Computed values

zinc selenide; GGA-PBEsol; average volume per atom: 22.4 Å3/atom; vs experimental value: volume 22.76 Å³/atom (diffraction)
Al3NAs2 (I-4m2, no. 119); r²SCAN; average volume per atom: 17.7 Å3/atom